Formula, Space group, lab value, Method, Lattice constant a [Å], Lattice constant c [Å], Density [g/cm³], Mean distance to the nearest neighbour [Å], Shortest distance between two atoms [Å]
Al2EuSi2, P-3m1, "a = 4.181, c = 7.259 Å (293 K, diffraction)", DFT (PBE), 4.192, 7.002, 4.084, 2.627, 2.522